When CdHgAsCl (space group P3m1, no. 156) is calculated with PBE, the calculated density is 5.533 g/cm3, the average distance from each atom to its closest neighbor is 2.638 Å, the lattice parameter a is 4.546 Å, the unit-cell parameter c is 7.100 Å and the average distance from the As site to its 4 nearest neighbors is 2.618 Å.
When Ba2RuTaO6 (space group Fm-3m, no. 225) is calculated with LDA, the calculated density is 8.512 g/cm3, the average distance from each atom to its closest neighbor is 2.153 Å, the lattice parameter a is 7.986 Å and the average distance from the Ru site to its 6 nearest neighbors is 2.011 Å.
We ran PBEsol on Ni4N (space group P-43m, no. 215) and found that its calculated density is 8.014 g/cm3, its average distance from each atom to its closest neighbor is 1.733 Å, its lattice parameter a is 3.722 Å and its mean distance between the Ni site and its first-shell neighbors is 1.733 Å.
When rock-salt ScS is calculated with PBE, the calculated density is 3.603 g/cm3, the average distance from each atom to its closest neighbor is 2.608 Å, the lattice parameter a is 5.217 Å and the average distance from the Sc site to its 6 nearest neighbors is 2.608 Å. Experimentally, ScS (Fm-3m) has a density of 3.66 g/cm³ (x-ray) and a = 5.192 Å (Guinier powder X-ray diffraction).
When Ga5AlP5Sb (space group P3m1, no. 156) is calculated with PBEsol, the calculated density is 4.211 g/cm3, the average distance from each atom to its closest neighbor is 2.381 Å, the lattice parameter a is 3.913 Å, the unit-cell parameter c is 19.40 Å and the average distance from the P site to its 4 nearest neighbors is 2.378 Å.
We ran PBE on ordered Ta0.5Nb0.5W (space group C2/m, no. 12) (C2/m configuration, 67% heteroatomic pairs) and found that its calculated density is 15.70 g/cm3, its average distance from each atom to its closest neighbor is 2.799 Å, its lattice parameter a is 6.471 Å, its lattice parameter b is 9.141 Å, its unit-cell parameter c is 5.598 Å and its conventional-cell β is 125.0 °.
When Rb2KFeF6 (space group Fm-3m, no. 225) is calculated with PBE, the calculated density is 3.422 g/cm3, the average distance from each atom to its closest neighbor is 2.273 Å, the lattice parameter a is 9.034 Å and the average distance from the Fe site to its 6 nearest neighbors is 1.967 Å. When Rb2KFeF6 (Fm-3m) is measured, a = 8.869 Å (293 K, diffraction).
When Pb3HfNb2O9 (space group Cmmm, no. 65) is calculated with r2SCAN, the calculated density is 9.213 g/cm3, the average distance from each atom to its closest neighbor is 2.194 Å, the lattice parameter a is 5.773 Å, the lattice parameter b is 17.30 Å, the unit-cell parameter c is 4.079 Å and the average distance from the Nb site to its 6 nearest neighbors is 2.030 Å.
When AlGa2As3 (space group I-4m2, no. 119) is calculated with PBEsol, the calculated density is 4.750 g/cm3, the average distance from each atom to its closest neighbor is 2.455 Å, the lattice parameter a is 4.013 Å, the unit-cell parameter c is 16.99 Å and the average distance from the As site to its 4 nearest neighbors is 2.455 Å.
When rhombohedral BiFeO3 (space group R3c) is calculated with PBE (remark: not the ground state), the calculated density is 8.361 g/cm3, the average distance from each atom to its closest neighbor is 2.060 Å, the lattice parameter a is 5.570 Å, the unit-cell parameter c is 13.88 Å and the average distance from the Fe site to its 6 nearest neighbors is 2.023 Å. Experimentally, it has a density of 8.4 g/cm³ and a = 5.58, c = 13.9 Å (rhombohedrally distorted perovskite R3c).
When HfSn3S8 (space group I-42m, no. 121) is calculated with PBE, the calculated density is 4.923 g/cm3, the average distance from each atom to its closest neighbor is 2.507 Å, the lattice parameter a is 6.146 Å, the unit-cell parameter c is 14.13 Å and the mean distance between the Sn site and its first-shell neighbors is 2.743 Å.
We ran PBE on Hf3NbN4 (space group P4/mmm) and found that its calculated density is 12.34 g/cm3, its average distance from each atom to its closest neighbor is 2.224 Å, its lattice parameter a is 3.190 Å, its unit-cell parameter c is 9.050 Å and its average distance from the Hf site to its 6 nearest neighbors is 2.257 Å.
We ran PBE+D3(BJ) on TaSbMo2O11 (space group R3m, no. 160) and found that its calculated density is 4.794 g/cm3, its average distance from each atom to its closest neighbor is 1.802 Å, its lattice parameter a is 5.654 Å, its unit-cell parameter c is 25.17 Å and its average distance from the Sb site to its 6 nearest neighbors is 1.969 Å.
We ran PBEsol on FePCl (space group Pmn2_1, no. 31) and found that its calculated density is 4.711 g/cm3, its average distance from each atom to its closest neighbor is 2.181 Å, its lattice parameter a is 3.253 Å, its lattice parameter b is 5.623 Å, its unit-cell parameter c is 4.713 Å and its average distance from the P site to its 3 nearest neighbors is 2.140 Å.
When Hf2ZrGeO8 (space group Pmm2) is calculated with PBE, the calculated density is 8.027 g/cm3, the average distance from each atom to its closest neighbor is 2.011 Å, the lattice parameter a is 3.532 Å, the lattice parameter b is 3.545 Å, the unit-cell parameter c is 10.72 Å and the average distance from the Ge site to its 4 nearest neighbors is 1.972 Å.
When SbNbCl4I4 (space group Cmmm, no. 65) is calculated with PBE+D3(BJ), the calculated density is 4.553 g/cm3 and the average distance from each atom to its closest neighbor is 2.572 Å.
When LiAgCl2 (space group Pmn2_1, no. 31) is calculated with PBE, the calculated density is 3.204 g/cm3, the average distance from each atom to its closest neighbor is 2.434 Å, the lattice parameter a is 4.069 Å, the lattice parameter b is 7.193 Å, the unit-cell parameter c is 6.576 Å and the mean distance between the Cl site and its first-shell neighbors is 2.409 Å.
We ran PBEsol on LaOCl (space group P4/nmm) and found that its calculated density is 5.578 g/cm3, its average distance from each atom to its closest neighbor is 2.612 Å, its lattice parameter a is 4.071 Å, its unit-cell parameter c is 6.839 Å and its average distance from the La site to its 4 nearest neighbors is 2.366 Å. As measured, it has a density of 5.41 g/cm³ and a = 4.113, c = 6.871 Å (PbFCl type, X-ray diffraction).
We ran LDA on ordered Sn0.5Si0.5Se2 (space group P-3m1, no. 164) and found that its calculated density is 3.024 g/cm3, its average distance from each atom to its closest neighbor is 2.535 Å, its lattice parameter a is 5.642 Å, its unit-cell parameter c is 18.43 Å and its mean distance between the Se site and its first-shell neighbors is 2.619 Å.
We ran PBE on ZrCo2H4 (space group I4_1/a, no. 88) and found that its calculated density is 6.662 g/cm3, its average distance from each atom to its closest neighbor is 1.708 Å, its lattice parameter a is 5.227 Å, its unit-cell parameter c is 7.778 Å and its average distance from the Co site to its 4 nearest neighbors is 1.672 Å.
We ran PBEsol on ordered LiCuP0.25As0.75 (space group Amm2, no. 38) and found that its calculated density is 5.112 g/cm3, its average distance from each atom to its closest neighbor is 2.462 Å, its lattice parameter a is 3.738 Å, its lattice parameter b is 7.512 Å, its unit-cell parameter c is 12.44 Å and its average distance from the Cu site to its 4 nearest neighbors is 2.423 Å.
We ran PBEsol on cubic antiperovskite Ca3SbN (ε_[110] = -1%, uniaxial) and found that its calculated density is 3.864 g/cm3, its average distance from each atom to its closest neighbor is 2.588 Å, its shortest N–neighbor distance in the first coordination shell is 2.391 Å, its longest center-to-vertex distance in the N coordination polyhedron is 2.405 Å and its average transverse strain is 0.171 %.
When cubic InP (space group F-43m, no. 216) (biaxially strained by +2.4% in the (001) plane) is calculated with PBEsol, the calculated density is 4.675 g/cm3, the average distance from each atom to its closest neighbor is 2.564 Å, the shortest P–neighbor distance in the first coordination shell is 2.564 Å, the longest center-to-vertex distance in the P coordination polyhedron is 2.564 Å and the strain perpendicular to the (001) plane is -2.737 %. When unstrained InP (cubic, F-43m) is measured, the density is 4.81 g/cm³ (300 K).
We ran PBEsol on rock-salt SnS (space group Fm-3m) and found that its calculated density is 5.281 g/cm3, its average distance from each atom to its closest neighbor is 2.873 Å, its lattice parameter a is 5.745 Å and its smallest separation between any tin atom and another atom is 2.873 Å. As measured, it has a = 5.8 Å (diffraction). As measured, SnS (herzenbergite, Pnma) has a density of 5.22 g/cm³.
When HfZr2Ge2O10 (space group R-3m, no. 166) is calculated with PBE, the calculated density is 7.049 g/cm3, the average distance from each atom to its closest neighbor is 2.124 Å, the lattice parameter a is 3.530 Å, the unit-cell parameter c is 43.62 Å and the average distance from the Ge site to its 8 nearest neighbors is 2.121 Å.
We ran r2SCAN+rVV10 on 1T-PtSe2 (space group P-3m1) and found that its calculated density is 9.196 g/cm3, its average distance from each atom to its closest neighbor is 2.518 Å, its lattice parameter a is 3.734 Å, its unit-cell parameter c is 5.279 Å and its average distance from the Se site to its 3 nearest neighbors is 2.518 Å. Measurements on PtSe2 (P-3m1) find a density of 9.53 g/cm³ and a = 3.724, c = 5.062 Å (trigonal, C6).
We ran PBE on NaCrWS4 (space group P2/m) and found that its calculated density is 4.594 g/cm3, its average distance from each atom to its closest neighbor is 2.459 Å, its lattice parameter a is 5.747 Å, its lattice parameter b is 3.387 Å, its unit-cell parameter c is 7.419 Å and its conventional-cell β is 104.4 °.
We ran PBEsol on Gd2AlGaO6 (space group Cm) and found that its calculated density is 6.552 g/cm3, its average distance from each atom to its closest neighbor is 1.982 Å, its lattice parameter a is 12.69 Å, its lattice parameter b is 3.181 Å, its unit-cell parameter c is 6.711 Å and its conventional-cell β is 108.4 °.
When Nb3AlC2 (space group P6_3/mmc, no. 194) is calculated with PBEsol, the calculated density is 6.930 g/cm3, the average distance from each atom to its closest neighbor is 2.288 Å, the lattice parameter a is 3.094 Å, the unit-cell parameter c is 19.06 Å and the mean distance between the Nb site and its first-shell neighbors is 2.190 Å.
When In2TeN (space group Imma, no. 74) is calculated with r2SCAN, the calculated density is 5.380 g/cm3, the average distance from each atom to its closest neighbor is 2.409 Å, the lattice parameter a is 6.440 Å, the lattice parameter b is 6.997 Å, the unit-cell parameter c is 10.17 Å and the average distance from the N site to its 2 nearest neighbors is 2.218 Å.
When CdP2 (space group P2_1/c, no. 14) is calculated with r2SCAN, the calculated density is 4.113 g/cm3, the average distance from each atom to its closest neighbor is 2.306 Å, the lattice parameter a is 9.496 Å, the lattice parameter b is 7.628 Å, the unit-cell parameter c is 7.953 Å and the conventional-cell β is 102.1 °. In experiments on CdP2 (α, Pna21), the density is 4.18 g/cm³ (single crystal, X-ray).
We ran PBE on skutterudite-type NiSb3 (biaxially strained by -1% in the (110) plane) and found that its calculated density is 7.184 g/cm3, its average distance from each atom to its closest neighbor is 2.575 Å, its shortest Ni–neighbor distance in the first coordination shell is 2.570 Å, its longest center-to-vertex distance in the Ni coordination polyhedron is 2.593 Å and its strain perpendicular to the (110) plane is 0.893 %.